DFT results

## AcNi2As2 (space group P21/m)
DFT (r2SCAN) results
calculated band gap: 0.00 eV

## La2O2(CN2) (space group Cmce, No. 64)
hybrid DFT (HSE06) results
calculated band gap: 4.84 eV

## Ba4Ir6O19 (space group I23)
hybrid DFT (HSE06) results
calculated band gap: 0.70 eV

## LiScS2 (space group R-3m, No. 166)
DD-r2SCANH results
calculated band gap: 2.86 eV

## KLa2AuO5 (space group P4/mbm, No. 127)
hybrid DFT (HSE06) results
calculated band gap: 3.69 eV

## Ce3(PO4)4 (space group P3221, No. 154), no spin
r2SCAN+U results
calculated band gap: 1.68 eV

## Be4ThN4 (space group Cmmm)
hybrid DFT (HSE06) results
calculated band gap: 2.34 eV

## Ba3(P2S6)S (space group P63, No. 173)
DD-r2SCANH with spin-orbit coupling results
calculated band gap: 4.25 eV

## Y7Ni4Sb3Te6 (space group P31m)
r2SCAN+rVV10 results
calculated band gap: 0.27 eV

## SrCa2F6 (space group P-3m1, No. 164)
hybrid DFT (HSE06) results
calculated band gap: 9.16 eV

## LiNbN2 (space group I-42d, No. 122)
DFT (r2SCAN) results
calculated band gap: 2.11 eV

## WMo2C3 (space group P63/mmc, No. 194)
DFT (r2SCAN) results
calculated band gap: 0.00 eV

## NiSc2RuTe2 (space group I-42d)
hybrid DFT (HSE06) results
calculated band gap: 0.71 eV

## La17GdO24Cl6 (space group P1, No. 1)
hybrid DFT (HSE06) results
calculated band gap: 4.35 eV

## MoS2 (space group P-62c, No. 190)
hybrid DFT (HSE06) results
calculated band gap: 1.72 eV

## ZnAl6As4Se4 (space group I-42m, No. 121)
an optimally tuned hybrid with spin-orbit coupling results
calculated band gap: 2.89 eV

## Zr2PS2 (space group R-3m, No. 166)
r2SCAN+rVV10 results
calculated band gap: 0.00 eV

## Ta36InSi17C18 (space group P-6m2)
DFT (r2SCAN) results
calculated band gap: 0.00 eV

## YBi3O6 (space group Im-3m, No. 229)
hybrid DFT (HSE06) results
calculated band gap: 3.37 eV

## CuHg2Be2GaTe6 (space group P21, No. 4)
r2SCAN+rVV10 results
calculated band gap: 0.94 eV

## BaAl2O4 (space group P6322, No. 182)
hybrid DFT (HSE06) results
calculated band gap: 5.61 eV
observed: BaAl2O4 (P63): optical gap 6.5 eV (roughly, at 10 K, by ultraviolet excitation spectroscopy, on a powder)

## SrGa12O19 (space group P63mc)
hybrid DFT (HSE06) results
calculated band gap: 3.98 eV

## In2SiF6 (space group P-3m1, No. 164)
DFT (r2SCAN) results
calculated band gap: 4.23 eV

## VOF3 (space group Imm2, No. 44)
hybrid DFT (HSE06) results
calculated band gap: 4.81 eV